LiF (P63/mmc)
functional: r2SCAN
remark: without LO-TO splitting
highest zone-center phonon: 452 cm⁻¹
observed: LiF (Fm-3m): highest zone-centre phonon 305.2 cm⁻¹

CdI2-type titanium ditelluride, same cell size and shape as TaTe₂
functional: HSE06+D3(BJ)
remark: without LO-TO splitting
highest zone-center phonon: 307 cm⁻¹